First-principles data

GW (G₀W₀@PBE) gives WTeO6 (space group P-3) an absorption edge at α = 10 μm⁻¹ of 3.608 eV, a spectral reflectance at 589 nm of 17.75 %, a 589 nm refractive index of 2.456, an extinction coefficient κ (λ = 589 nm) of 0.000, a 193 nm refractive index of 1.569 and an extinction coefficient κ (λ = 193 nm) of 1.349.

hybrid DFT (HSE06) predicts that Cu2TiSe2Te (space group Imm2) (+1.5% biaxial strain in the (001) plane) has an a-axis lattice constant of 4.162 Å, a b-axis lattice constant of 11.98 Å, a c lattice constant of 5.764 Å, a theoretical density of 5.321 g/cm^3, a mean nearest-neighbour distance of 2.436 Å and a minimum first-shell distance around Cu of 2.443 Å.

DFT (PBEsol) predicts that VPt3 (space group Pm-3m) (+3% biaxial strain in the (001) plane) has a theoretical density of 17.78 g/cm^3, a mean nearest-neighbour distance of 2.733 Å, a minimum first-shell distance around V of 2.733 Å, a largest V–ligand distance in the first coordination shell of 2.817 Å and a strain perpendicular to the (001) plane of -3.253 %.

DFT (PBEsol) gives aluminum telluride (space group I4_1md) a theoretical smallest direct gap of 1.833 eV. Experiment gives Al2Te3 (hexagonal, P63mc) a band gap of 2.3 eV.

DFT (PBEsol) gives LiNbO3-type zinc metagermanate (space group R3c) (-1.6% biaxial strain in the (11-20) plane) an average volume per atom of 9 A^3/atom.

r2SCAN+rVV10 gives tin monosulfide (space group P2_1/m) (-1% biaxial strain in the (001) plane) a theoretical electronic band gap of 0.2 eV. Measurements on unstrained SnS (orthorhombic (GeS-type, Pnma)) find a band gap of 1.16 eV (single crystal, 20 K, x-polarised optical absorption).

PET-OMat-S (machine-learned potential) predicts that WV2C (space group Cmcm) has a polycrystalline shear modulus in the Voigt-Reuss-Hill approximation of 141.2 GPa, a Hill-averaged Young's modulus of 364.8 GPa, a Voigt-Reuss-Hill Poisson ratio ν_VRH of 0.292, a polycrystalline P-wave velocity of 6.674 km/s, a transverse sound velocity vt of the polycrystalline aggregate of 3.617 km/s and a Debye temperature from elastic constants of 533.0 K.

DFT (PBEsol) gives Cu4I3Cl (space group P-43m) a me* of 0.16 mₑ.

hybrid DFT (HSE06) predicts that Lu2Pt2O7 (space group Fd-3m) (-2.4% biaxial strain in the (111) plane) has a theoretical smallest direct gap of 3.734 eV and a median optical transition energy of 7.906 eV.

DFT (PBEsol) predicts that cubic double perovskite SFMO has a D(E) averaged from about 0.2 eV below to about 0.2 eV above EF of 0.170 states/eV per atom, a spin polarization ratio near the Fermi energy of -96.99 % and a maximum local spin moment of 3.704 μ_B.

DFT (PBEsol) predicts that CuZn2AlTe4 (space group Fmm2) has a theoretical electronic band gap of 1.2 eV.

r2SCAN+rVV10 predicts that FePt3Ni2 (space group P1) (P1 order) has a net magnetization of 1.0 Bohr magnetons per atom.

r2SCAN+rVV10 predicts that 1T-HfSe2 (space group P-3m1) (+3% uniaxial strain along [1-100]) has a hole effective mass mh* harmonically averaged over directions of 0.550 mₑ, an energy relative to the unstrained structure of 8.053 meV/atom and a longitudinal stress in uniaxial tension (+) or compression (−) of 3.434 GPa.

DFT (r2SCAN) gives Co5Pd3 (space group R3m) (at 5 GPa) an average volume per atom of 12 A^3/atom.

DFT (PBEsol) gives Co6PdCu (space group Pmm2) a theoretical density of 9.795 g/cm^3, a mean nearest-neighbour distance of 2.431 Å, an a-axis lattice constant of 2.534 Å, a b-axis lattice constant of 8.144 Å, a c lattice constant of 4.301 Å and a mean Cu-site bond distance (CN = 12) of 2.541 Å.

PET-OMat-S (machine-learned potential) gives Ba2PbAl (space group R3m) a bulk modulus B of 14 GPa.

DFT (PBEsol) gives Gd3Si7 (space group Cmmm) a bulk modulus B of 88 GPa.

PET-OMat-S (machine-learned potential) gives Pb4HgSe5 (space group I4/mmm) an average volume per atom of 29 A^3/atom.

SevenNet-0 (machine-learned potential) gives potassium oxide (space group R-3m) an enthalpy of formation of -1.0 eV atom⁻¹. Experiment gives K2O (cubic, Fm-3m) a formation enthalpy of -363 kJ/mol, or -1.25 eV/atom.

AM05 gives SnB2MoO6 (space group R-3) a net magnetization of 0.2 Bohr magnetons per atom.

DFT (LDA) gives Pd4AuCuSn2 (space group Pmmm) a lowest zone-centre optic mode frequency (negative when imaginary) of 63.22 cm^-1.

BLYP gives Fe5Tl (space group P4/mmm) a net magnetization of 2.0 Bohr magnetons per atom.

LAK gives Mg2LaNi9 (space group R-3m) (remark: doubtful) a net magnetization of 0.3 Bohr magnetons per atom.

DFT (r2SCAN) gives Mn2RuGa (space group P4/mmm) (at 4 GPa) a volume change of -2.446 %.

hybrid DFT (HSE06) gives BaTiAs2O8 (space group P-3) (+4.5% biaxial strain in the (0001) plane) an average volume per atom of 15 A^3/atom.

GFN1-xTB (tight binding) gives boron nitride (space group P-6m2) (+3% uniaxial strain along [1-100], other dimensions held) (remark: doubtful) a hole effective mass mh* harmonically averaged over directions of 1.895 mₑ.

vdW-DF2 gives C16H22Br6F2P2Sn (space group P-1) an enthalpy of formation of -0.4 eV atom⁻¹.

HISS gives face-centered cubic rhodium (-1% biaxial strain in the (110) plane) an average volume per atom of 13 A^3/atom. In the lab, unstrained Rh (Fm-3m) shows a volume of 13.75 Å³/atom (diffraction).

DFT (r2SCAN) gives UBiTe (space group P4/nmm) (+1% biaxial strain in the (001) plane) an average volume per atom of 32 A^3/atom.

DFT (r2SCAN) gives Mn6Bi2P (space group P-62m) an average volume per atom of 18 A^3/atom.

DFT (PBEsol) gives NbW7 (space group P4/mmm) (+2.4% uniaxial strain along [110]) an average volume per atom of 16 A^3/atom.

DFT (r2SCAN) predicts that Zr2NbRh2 (space group Immm) has an average volume per atom of 19 A^3/atom.